Within derived from HSE06, and from the study of doping limits (r²SCAN, against HSE06's band edges), κ-gallium sesquioxide (Pna2<sub>1</sub>, #33) is found to have a span between the two doping limits of 3.14 eV.
Within r²SCAN+rVV10, Ta<sub>4</sub>Mo<sub>3</sub>Te<sub>14</sub> (0001) (P-62c, #190) is found to have an ionization energy of 5.17 eV.
Within r²SCAN, Nb<sub>11</sub>VB<sub>23</sub>H (2-14) (P1, #1) is found to have a surface energy of 2.03 J/m2.
Within derived from HSE06, and from the study of doping limits (r²SCAN+rVV10, against HSE06's band edges), Li<sub>3</sub>In<sub>3</sub>SiTe<sub>4</sub>Se<sub>4</sub> (P2, #3) is found to have a span between the two doping limits of 0.75 eV.
Within r²SCAN, a H<sub>i</sub> center in LaCuAl<sub>3</sub> (C2/m, #12) is found to have a binding energy of one added H atom of 0.95 eV, a volume that one added H atom takes up of -1.1 Å³ and a change of the cell's net moment with one H atom added of 0.00 μB.
Ba3Ga3Ge2TaO14 (P321) was studied in r²SCAN, where its volume equals 14.7 Å³/atom.
BeZn<sub>2</sub>Si<sub>3</sub>As<sub>6</sub> (Pna2<sub>1</sub>, #33) was studied in r²SCAN, where its net magnetic moment equals 0.00 μB/atom.
Within r²SCAN+rVV10, Ni<sub>24</sub>Ge<sub>7</sub>S<sub>6</sub> (P1, #1) is found to have a volume of 13.1 Å³/atom.
Within r²SCAN, Pr<sub>4</sub>Ni<sub>25</sub> (R-3m, #166) is found to have a shear modulus of 64 GPa and a Young's modulus of 168 GPa.
The (101) surface of Cu2CdGe3S8 (P-4) (another cut) was studied in r²SCAN (remark: may be polar), where its surface energy equals 0.50 J/m2.
CaTi<sub>2</sub>MoN<sub>4</sub> (10-14) (P6<sub>3</sub>/mmc, #194) was studied in r²SCAN, where its work function equals 3.54 eV.
Nb<sub>3</sub>C<sub>2</sub>S<sub>2</sub> (P-3m1, #164) was studied in r²SCAN, where its shear modulus equals 46 GPa and its Young's modulus equals 113 GPa.
Within HSE, Ba<sub>4</sub>Nb<sub>3</sub>F<sub>20</sub> (Cc, #9) is found to have a calculated band gap of 1.96 eV.
Within r²SCAN+rVV10, Hg2Mo3I7Br (P-1) is found to have a bulk modulus of 15 GPa.
Within r²SCAN, Zn<sub>8</sub>P<sub>12</sub>ON<sub>24</sub> (P-43m, #215) is found to have a hole self-trapping energy of 1.06 eV and a depth of the self-trapped hole's level of 2.25 eV.
SrSi<sub>7</sub>N<sub>10</sub> (Pc, #7) was studied in r²SCAN, where its net magnetic moment equals 0.00 μB/atom.
Within r²SCAN+U, MnSnO<sub>4</sub> (Cmmm, #65) is found to have a density of 6.15 g/cm³ and an energy above competing phases of 57 meV/atom.
Within r²SCAN, SrCa3Lu8O16 (P-4m2) is found to have a density of 7.28 g/cm³, an energy above competing phases of 38 meV/atom and a cohesive energy of 6.78 eV/atom.
Within the study of adsorption in HSE06 (starting from r²SCAN's structures), the (110) surface of AgAlGeS4 (I-4) (slab: large) is found to have an adsorption energy of CO by HSE06 of -0.06 eV.
Within GGA-PBEsol, the (010) surface of Pt3BiSb2 (Cmcm) is found to have a work function of 4.01 eV.
Within r²SCAN, InGaN<sub>2</sub> (I-42d, #122) is found to have a density of 6.62 g/cm³, an energy above competing phases of 33 meV/atom and a cohesive energy of 4.05 eV/atom.
Within a Pourbaix diagram (r²SCAN, with tabulated energies of ions and oxides), Zr<sub>4</sub>Cu<sub>4</sub>In<sub>3</sub>Sn (P-43m, #215) (pH: 7) is found to have a driving force to decompose in water at pH 7 and 0 V of 1.82 eV per atom, a share of its atoms other than O and H that dissolve or leave as gas at pH 7 and 0 V of 0.00 % and a volume of the solids with oxygen that it turns into at pH 7 and 0 V, over its own of 1.5.
scandium orthoborate (100) (Cmcm, #63) was studied in r²SCAN, where its surface energy equals 0.78 J/m2.
A H<sub>i</sub> center in ScNb<sub>3</sub>Mo<sub>2</sub>N<sub>6</sub> (P-6, #174) was studied in r²SCAN, where its binding energy of one added H atom equals -0.96 eV, its volume that one added H atom takes up equals 2.5 Å³ and its change of the cell's net moment with one H atom added equals 0.00 μB.